First-principles data

Crystal, Symmetry, Case, Functional, Remark, Result, expt.
orthorhombic AlInNSb, "Pmm2, #25", -, PBE, -, lowest optical phonon at the zone centre (negative if imaginary) 77.73 cm⁻¹, -
trigonal TiZrSi₂O₈, "P321, #150", "P321-ordered, unlike-pair fraction 0%", rigid-ion Morse (force field), -, volume 20.1 Å³/atom, -
anyuiite (Pb₂Au), -, -, PBEsol, doubtful, lattice constant c 5.637 Å, "a = 7.32, c = 5.65 Å (CuAl2 type (C16), X-ray diffraction)"
hexagonal Nb₃Au₂S₆Te, "P6̄2m, #189", -, LDA, -, volume 18.3 Å³/atom, -
monoclinic Zn₂STe, "Cm, #8", -, MS2, doubtful: it includes the strain energy of another functional's geometry, formation energy -0.55 eV/atom, -
orthorhombic CuLiSi₂, "Cmcm, #63", -, PBE, -, density of states within about 0.2 eV of the Fermi level 0.208 states/eV per atom, -
cubic Ir₄AlLiO₈, "F4̄3m, #216", -, PBE, -, density 9.742 g/cm³; mean distance to the nearest neighbour 1.972 Å; lattice constant a 8.593 Å; mean distance from the Al site to its 4 nearest neighbours 1.853 Å, -
TiV2NbO8, Pmmm, +0.8% uniaxial strain along [100], PBE, -, volume 10.8 Å³/atom, -
monoclinic W₂HgCdO₈, "P2, #3", -, r2SCAN, doubtful: it includes the strain energy of another functional's geometry, formation energy -1.85 eV/atom, -
In2SeS, P-6m2, -, PBE+D3, -, volume 28.6 Å³/atom, -
orthorhombic SnSi₂O₆, "C222, #21", -, HSE06, -, calculated band gap 5.16 eV, -
Sn5Pb7Si4, P3m1, -, PBEsol, -, formation energy 0.34 eV/atom, -
tetragonal CrBaSb₂, "I4/mmm, #139", -, PBEsol, -, lattice constant a 4.308 Å; lattice constant c 24.58 Å; density 6.303 g/cm³; mean distance to the nearest neighbour 2.979 Å; shortest distance from Cr to its first shell of neighbours 2.696 Å; longest distance from Cr to its first shell of neighbours 3.046 Å, -
rhombohedral InBiSe₂Te, "R3m, #160", -, PET-OMAD-S+D3(BJ) (machine-learned potential), -, lowest optical phonon at the zone centre (negative if imaginary) 58.77 cm⁻¹, -
monoclinic S₂SiO₆, "P2₁/c, #14", -, SevenNet-l3i5 (machine-learned potential), -, formation energy -1.49 eV/atom, -
rhombohedral GeSi₉, "R3m, #160", under biaxial strain of -3% in the (0001) plane, Tersoff (force field), -, "energy relative to the unstrained cell 24.96 meV/atom; mean in-plane stress, positive in tension -6.767 GPa", -
monoclinic GaIn₄PSb₄, "Cm, #8", under biaxial strain of -2% in the (010) plane, PET-MAD-S 1.6+D3(BJ) (machine-learned potential), -, volume 30.4 Å³/atom, -
triclinic CoSr₂Se₃O₉, "P1̄, #2", -, PBE+U, -, "calculated gap between filled and empty bands at the mesh's k-points, which can be wider than the band gap (0 if under 0.1 eV) 3.09 eV", -
CdCl2-type MnCl₂, -, -, rev-vdW-DF2, not the ground state, net magnetic moment 1.67 μB/atom, -
SrPbHf2O6, Fm-3m, -, SCAN, -, calculated smallest direct gap 3.571 eV, -
hexagonal CrC₂, "P6/mmm, #191", lattice parameters set to CrB₂ values, PBE, -, net magnetic moment 0.71 μB/atom, -
Mg5Se2Te3, C2/m, +3.38% shear strain between [100] and [010], PBE, -, energy relative to the unstrained cell 2.862 meV/atom; shear stress 1.113 GPa, -
trigonal WCs₄TeO₆, "P3, #143", applied [11̄00]–[112̄0] shear of +6.75%, LDA, doubtful, hole mass (harmonic mean over directions) 1.250 m_e, -
K2PtCl6-type MoRb₂Cl₆, -, -, PBE, -, density of states within about 0.2 eV of the Fermi level 0.675 states/eV per atom; spin polarisation near the Fermi level 100 %; largest spin moment on one atom 1.689 μB, -
Ag, -, -, rSCAN, -, bulk modulus 106 GPa, "bulk modulus 104 GPa (fcc, 293 K, adiabatic)"
trigonal MoSSe, "P3̄m1, #164", -, GFN1-xTB (tight binding), doubtful: it relaxed to a cell whose proportions differ from the given one's by over 8%, shear modulus (Hill average) 22.70 GPa; Young's modulus (Hill average) 58.77 GPa; elastic constant C11 135.8 GPa; elastic constant C12 35.77 GPa; elastic constant C13 10.57 GPa, -
rutile SnO₂, "P4₂/mnm, #136", -, PBEsol, -, volume 12.2 Å³/atom, volume 11.92 Å³/atom (diffraction)
trigonal AlTi₂N₃, "P3̄m1, #164", under 8 GPa pressure, r²SCAN+rVV10, -, density of states within about 0.2 eV of the Fermi level 0.246 states/eV per atom, -
tetragonal CuBaSF, "P4/nmm, #129", lattice parameters set to BaCuSeF values, LDA, -, hole mass (harmonic mean over directions) 0.889 m_e, -
hexagonal AlBN₂, "P6̄m2, #187", under 4 GPa pressure, rVV10, -, change in volume -9.886 %, -
orthorhombic Al₃Pt₃BC, "Amm2, #38", lattice parameters set to Pt₃In₃BC values, PBE, -, calculated band gap 0.00 eV, -
orthorhombic NiCoFe₆, "Amm2, #38", "under biaxial strain of +1% in the (001) plane, other dimensions fixed", PET-OMat-S (machine-learned potential), -, "energy relative to the unstrained cell 2.766 meV/atom; mean in-plane stress, positive in tension 3.802 GPa", -